First-principles data

Formula & Symmetry & System & expt. & Functional & Calculated band gap [eV] \\
\hline
half-Heusler ScPdSb & - & - & band gap 0.23 eV & HSE06 & 0.50 \\
trigonal TiAgAl$_2$ & P3m1 & - & - & PW91 & 0.00 \\
rhombohedral MgZnO$_2$ & R$\bar{3}$m & biaxially strained by +3% in the (0001) plane & Mg0.5Zn0.5O (alloy): band gap 4.5 eV (film, metastable solid solution) & PBEsol & 2.34 \\
hexagonal Zr$_2$RuSi & P6$_3$/mmc & - & - & AM05 & 0.00 \\
CrB-type NiB & - & (100) biaxial strain, ε$_∥$ = -2.4%, ε$_⊥$ = 0 & unstrained NiB (Cmcm): band gap 0 eV (metallic, no gap) & PBEsol & 0.00 \\
tetragonal AlGa$_2$P$_2$As & I$\bar{4}$m2 & - & - & HSE06@PBE & 2.10 \\
ScInN2 & P-4m2 & - & - & GW (G0W0@PBE) & 2.10 \\
zinc-blende InP & F-43m & +1.5% biaxial strain in the (001) plane & unstrained InP (zinc blende, F-43m): band gap 1.34 eV (300 K) & HSE06@PBE & 1.15 \\